C21H21ClSn (R3): calculated and measured properties

Volume
- calculated, r²SCAN+rVV10: 10.52 Å³/atom
- lab: 11.15 Å³/atom (298 K, diffraction)